compound & symmetry & case & measured & functional & remark & result \\
\hline
LaO$_{2}$SV & #123 & - & - & DFT (PBE) & not the ground state & theoretical band gap 0.00 eV \\
Ga3NPAs & P3m1 & - & - & DFT (PBEsol) & - & crystallographic density D$_{x}$ 5.087 g/cm^3; mean nearest-neighbor separation 2.171 Å; a 3.687 Å; lattice parameter c 9.122 Å; avg. 1NN shell distance (Ga site) 2.242 Å \\
Sc2PtGa & Fm-3m & - & - & DFT-LDA & - & mean atomic volume 17.3 Å3/atom \\
ordered Sr$_{0.5}$Ba$_{0.5}$TiO$_{3}$ & #123 & on the lattice of SrBaHf2O6 & - & DFT (PBE) & doubtful & CBM effective mass 0.66 m₀ \\
C$_{2}$Hf$_{5}$N$_{3}$ & #166 & - & - & vdW-DF-C09 & - & density of states N(E) averaged over approximately E$_{F}$ ± 0.2 eV 0.221 states/eV per atom \\
S$_{6}$SnV$_{2}$ & - & 2D sheet & - & DFT (PBE) & - & magnetization M 0.22 μ_B/atom \\
wurtzite magnesium oxide & - & - & - & MACE-MPA-0 (machine-learned potential) & - & total energy with respect to the R$\bar{3}$m structure 12.98 meV per atom \\
Zr4Bi5P3 & Pm & - & - & PET-OMat-S (machine-learned potential) & - & Voigt–Reuss–Hill shear modulus 18.90 GPa; Hill-averaged Young's modulus 51.62 GPa \\
ordered PbHf$_{0.5}$Ti$_{0.5}$O$_{3}$ & #99 & - & - & r2SCAN meta-GGA & - & theoretical band gap 2.86 eV \\
CuO$_{2}$Sn & #99 & +4.5% uniaxial strain along [001] & - & WC & - & density of states N(E) averaged over approximately E$_{F}$ ± 0.2 eV 0.409 states/eV per atom; mean Fermi velocity ⟨v$_{F}$⟩ 3.394 10⁵ m/s \\
Hf$_{2}$NbO$_{8}$Zr & #121 & - & - & MACE-MPA-0 (machine-learned potential) & without LO-TO splitting & top zone-centre optical mode 652 cm-1 \\
Co$_{9}$FeMnPt & #156 & - & - & PET-OMat-S (machine-learned potential) & without LO-TO splitting & top zone-centre optical mode 263 cm-1 \\
Al2O3 & Pna21 & +2.4% biaxial strain in the (010) plane, other dimensions held & - & r2SCAN meta-GGA & doubtful & harmonic average of the effective mass of holes over crystal directions 2.797 m₀ \\
Mg5In2 & C2/m & - & - & DFT (PBEsol) & - & density of states N(E) averaged over approximately E$_{F}$ ± 0.4 eV 0.361 states/eV per atom \\
CuPt-ordered GaP$_{0.5}$As$_{0.5}$ & - & +2.25% biaxial strain in the (0001) plane & GaP0.5As0.5 (alloy, F-43m): smallest direct gap = 2.04 eV (polycrystal, 1e+17 carriers per cm³, 300 K, electroreflectance) & HSE06@PBE & - & theoretical minimum direct band gap 1.086 eV \\
NbS$_{2}$Se$_{2}$W & - & 2D sheet, +0.75% biaxial strain in its plane & - & DFT-LDA & doubtful & work function 5.56 eV \\
SSeW & - & 2D sheet, +1.2% biaxial strain in its plane & - & DFT (PBEsol) & doubtful & electron affinity χ 4.16 eV \\
CoMnNiPd & #47 & - & - & MACE-MPA-0 (machine-learned potential) & without LO-TO splitting & top zone-centre optical mode 229 cm-1 \\
CsCl-type cesium bromide & #221 & at 4 GPa & - & PBE+D3(BJ) & - & CBM effective mass 0.49 m₀ \\
AgMo$_{2}$NiO$_{8}$ & #15 & - & - & r2SCAN meta-GGA & - & magnetization M 0.00 μ_B/atom \\
ZrSe$_{2}$ (zirconium diselenide) & #137 & - & ZrSe2 (P-3m1): smallest direct gap = 1.61 eV & MS2 & - & theoretical minimum direct band gap 0.779 eV \\
MgReSe$_{6}$Sr$_{2}$ & #225 & - & - & DFT (PBE) & - & enthalpy of formation -0.78 eV per atom \\
NaGe & Fd-3m & - & - & MS2 & doubtful & density of states N(E) averaged over approximately E$_{F}$ ± 0.2 eV 0.351 states/eV per atom \\
CsCl & P63/mmc & - & CsCl (CsCl type, Pm-3m): density = 3.988 g/cm³ & DFT (PBEsol) & - & crystallographic density D$_{x}$ 2.783 g/cm^3; mean nearest-neighbor separation 3.364 Å; a 5.826 Å; lattice parameter c 6.835 Å; shortest interatomic distance involving Cs 3.364 Å \\
CaMg$_{4}$Y & #187 & +0.8% biaxial strain in the (0001) plane & - & r2SCAN meta-GGA & doubtful: it includes the strain energy of another functional's geometry & energy difference ΔE with respect to the unstrained lattice -0.615 meV per atom \\
Ba$_{2}$BiO$_{6}$Ta & #148 & -1% biaxial strain in the (0001) plane & - & DFT (PBE) & - & strain along the (0001) plane normal 1.038 % \\
delafossite CoO$_{2}$Pd & - & - & - & LAK & - & mean atomic volume 10.9 Å3/atom \\
ordered InP$_{0.5}$As$_{0.5}$ & #156 & - & - & DFT (PBE) & - & lowest zone-center optical phonon frequency (negative if imaginary) 43.76 cm-1 \\
Ti2TaNbN4 & P2/m & +3.6% shear strain between [001] and [010] & - & PET-MAD-S 1.6 (machine-learned potential) & - & energy difference ΔE with respect to the unstrained lattice 5.511 meV per atom; shear stress τ 4.867 GPa \\
CFe$_{2}$NiTa$_{3}$ & #227 & - & - & DFT (PBE) & - & magnetization M 0.24 μ_B/atom \\
Mo4Se7Te & Cm & - & - & rev-vdW-DF2 & doubtful & CBM effective mass 0.56 m₀ \\
tetradymite-type Sb2SeTe2 & R-3m & +0.75% biaxial strain in the (0001) plane & unstrained Sb2SeTe2 (tetradymite type, R-3m): a = 4.188, c = 29.937 Å & PBE+D3(BJ) & - & a 4.219 Å; lattice parameter c 29.06 Å; crystallographic density D$_{x}$ 6.423 g/cm^3; mean nearest-neighbor separation 2.994 Å; shortest bond length from Sb to its first coordination sphere 2.992 Å; d$_{max}$ from Sb to its first coordination shell 3.000 Å \\